First-principles data

Co3NRh (space group Pm-3m, no. 221); DFT (r2SCAN); maximum local magnetic moment: 1.79 μB; net magnetization: 1.44 T; unsigned degree of spin polarisation at E_F: 85 %; E(lowest non-FM order) − E(FM): 154 meV per magnetic atom
scheelite-type F4LiYb; DFT (r2SCAN) (remark: the magnetic order is undecided); maximum local magnetic moment: 0.97 μB; net magnetization: 0.17 T; E(lowest non-FM order) − E(FM): 0.0 meV per magnetic atom; vs measured: ordered moment 1.9 μB (for Yb, 0.05 K, neutron powder diffraction)
Cl6MnNaRb3 (space group R-3m, no. 166); r2SCAN+U+rVV10 (remark: the magnetic order is undecided); maximum local magnetic moment: 4.51 μB; net magnetization: 0.00 T; E(lowest non-FM order) − E(FM): 0.0 meV per magnetic atom
Cl8Mn3 (space group C2/m, no. 12); r2SCAN+U+rVV10; maximum local magnetic moment: 4.36 μB; net magnetization: 0.00 T; E(lowest non-FM order) − E(FM): -5 meV per magnetic atom